{"compound": "AgAsO3", "space_group": "R-3", "method": "r²SCAN", "static εr": 12}
{"compound": "calcium squarate", "space_group": "I4₁/amd", "method": "r²SCAN", "static εr": 7}
{"compound": "CuGe₄O₁₂Y₂", "space_group": "P1̄", "method": "r2SCAN and HSE06", "static εr": 8}
{"compound": "Ba3SrMg2Si4O14", "space_group": "Cm", "method": "r²SCAN", "static εr": 8}
{"compound": "CaNiO₆Si₂ clinopyroxene", "method": "r2SCAN+U and HSE06", "static εr": 8, "experiment": "static permittivity 8.3 (monoclinic C2/c, ceramic, at 8-12 GHz, corrected for porosity)"}
{"compound": "BaF₇FeZn", "space_group": "P2₁/c", "method": "r2SCAN+U and HSE06", "static εr": 10}
{"compound": "BaBr₆Th", "space_group": "Pmma", "method": "r2SCAN and r2SCAN+rVV10", "static εr": 10}
{"compound": "Cu₃Fe₄O₂₄V₆", "space_group": "P1", "method": "r2SCAN+U and HSE06", "static εr": 15}
{"compound": "La2Mo2O7", "space_group": "Pnnm", "method": "r2SCAN+U and HSE06", "static εr": 31}
{"compound": "CaCs₂H₄", "space_group": "I4/mmm", "method": "r²SCAN", "static εr": 8}
{"compound": "Ba₆F₃₄Mg₁₁", "space_group": "P1̄", "method": "r²SCAN", "static εr": 9}
{"compound": "F₃Ge", "space_group": "R3̄", "method": "r²SCAN", "static εr": 24}
{"compound": "K2PdBr4", "space_group": "P4/mmm", "method": "r2SCAN and r2SCAN+rVV10", "static εr": 5}
{"compound": "Tm2MgSe4", "space_group": "Fd-3m", "method": "r2SCAN and r2SCAN+rVV10", "static εr": 12}
{"compound": "rubidium cobalt fluoride", "space_group": "Cmcm", "method": "r2SCAN+U and HSE06", "static εr": 6, "experiment": "RbCoF3 (Pm-3m): static permittivity 6.14 (capacitance at 100 kHz)"}
{"compound": "GeIn₂NiO₆", "space_group": "R3", "method": "r2SCAN+U and HSE06", "static εr": 12}
{"compound": "CrInO₃", "space_group": "R3̄", "method": "r2SCAN+U and HSE06", "static εr": 11}
{"compound": "Cs₂Ge₃O₉Ti", "space_group": "P6₃/m", "method": "r²SCAN", "static εr": 12}
{"compound": "Bi₂Se₆Sn₃", "space_group": "R3̄m", "method": "r2SCAN and r2SCAN+rVV10", "static εr": 257}
{"compound": "BaGeO₆Ru", "space_group": "P312", "method": "r2SCAN and HSE06", "static εr": 15}
{"compound": "Ca₂F₈MgSr", "space_group": "P2/m", "method": "r²SCAN", "static εr": 12}
{"compound": "CuGaSe₃Zn", "space_group": "Cm", "method": "r²SCAN", "static εr": 11}
{"compound": "CsMnCl₃·2H₂O", "space_group": "Pcca", "method": "r2SCAN+U and HSE06", "static εr": 7}
{"compound": "Cu2F5", "space_group": "C2/c", "method": "r2SCAN and HSE06", "static εr": 12}